[WC] CeTeH (P63/mmc): net magnetic moment μ = 0.3 μB per atom
[DFT-PBEsol] Cu2MnSnTeSe3 (Cm): net magnetic moment μ = 0.6 μB per atom
[vdW-DF-cx] Mn3Pb (Fm-3m), keeping the Mn3Ge lattice (remark: doubtful): net magnetic moment μ = 0.3 μB per atom
[r²SCAN+rVV10] CrRh4 (I4/m), -1% strain applied along the [100] axis: net magnetic moment μ = 0.3 μB per atom
[N12] Heusler Co2MnGa (Fm-3m), +1% biaxial strain in the (111) plane: net magnetic moment μ = 1.0 μB per atom; vs observed: unstrained Co2MnGa (L21 full Heusler (Cu2MnAl type), Fm-3m): saturation moment per atom 1.012 μB (magnetometry)
[DFT (r2SCAN)] L12 CrPt3 (Pm-3m): net magnetic moment μ = 0.8 μB per atom; vs observed: saturation moment per atom 0.545 μB (Cu3Au type, 0 K, ordered state)
[HISS] FeCo2In4 (I4/mmm): net magnetic moment μ = 0.9 μB per atom
[PBEsol+SOC] CrAu5 (Cmmm), -2.25% biaxial strain in the (001) plane: net magnetic moment μ = 0.0 μB per atom
[HISS] FePSe (Pmn21) (remark: doubtful: it relaxed to a cell whose proportions differ from the given one's by over 8%): net magnetic moment μ = 0.3 μB per atom
[rVV10+SOC] MoVS2Se2 (P-6m2): net magnetic moment μ = 0.1 μB per atom
[DFT (LDA)] Cu2AgNi3O6 (C2/m): net magnetic moment μ = 0.2 μB per atom
[HSEsol] Sc2ZrTiCu8 (I4/mmm), keeping the Sc2ZrTiAg8 lattice: net magnetic moment μ = 0.1 μB per atom
[DFT-PBEsol] Co4Ni (I4/m): net magnetic moment μ = 1.4 μB per atom
[r²SCAN+D3(BJ)] FeCo3S4 (I-42m) (remark: doubtful): net magnetic moment μ = 0.4 μB per atom
[HSEsol] MgCo5 (P-62m), keeping the MgRh5 lattice (remark: doubtful: a control may not isolate what it is meant to, or may not be quite as described): net magnetic moment μ = 1.6 μB per atom
[r²SCAN0] CaRuO4 (I41/a), +1% biaxial strain parallel to (001): net magnetic moment μ = 0.0 μB per atom
[DFT-PBEsol] MnFePt (Imm2) (remark: not the ground state): net magnetic moment μ = 2.0 μB per atom
[PBE0] Cu2NiSiO4 (P2/m), +0.8% strain applied along the [001] axis: net magnetic moment μ = 0.2 μB per atom
[rVV10] VTe2 (R3m), keeping the TaTe2 lattice: net magnetic moment μ = 0.3 μB per atom
[hybrid DFT (HSE06)] Ba4LaNd3N4 (I4mm): net magnetic moment μ = 0.8 μB per atom
[SOGGA] MnHgCl2 (C2/m): net magnetic moment μ = 0.0 μB per atom
[r²SCAN-L] La2FeZnO6 (R-3), at 5 GPa: net magnetic moment μ = 0.2 μB per atom
[r²SCAN+SOC] B19 TiAu (Pmma), +1% biaxial strain parallel to (001): net magnetic moment μ = 0.6 μB per atom
[r²SCAN+rVV10] MnGe (P6/mmm): net magnetic moment μ = 1.1 μB per atom; vs observed: MnGe (B20, P213): saturation moment per atom 0.95 μB (in a saturating field, 5 K, approximate; field-induced technical saturation above about 13 T, helimagnet, magnetization curves)
[TASK] Li3CeBi2 (P-3m1), +1.5% biaxial strain parallel to (10-10): net magnetic moment μ = 0.2 μB per atom
[RS-DDH] CuSiO3 (Pmma) (remark: not the ground state): net magnetic moment μ = 0.2 μB per atom
[DFT-PBEsol] BaOsAsO6 (P312) (remark: not the ground state; doubtful: two programs disagree under PBEsol): net magnetic moment μ = 0.2 μB per atom
[r²SCAN+SOC] Ti3MnFe2 (P4/mmm), P = 8 GPa: net magnetic moment μ = 0.1 μB per atom
[BEEF-vdW] Cr3Co4Zn (R-3m): net magnetic moment μ = 1.0 μB per atom
[DFT (r2SCAN)] Ba2SrRuO6 (I4/m), -1.5% biaxial strain in (001), no Poisson relaxation (remark: not the ground state): net magnetic moment μ = 0.2 μB per atom
[LDA+U] DyCoSi3 (I4mm): net magnetic moment μ = 1.0 μB per atom
[vdW-DF-cx] CoNiAgIr (Pmm2), -0.5% strain applied along the [010] axis: net magnetic moment μ = 0.7 μB per atom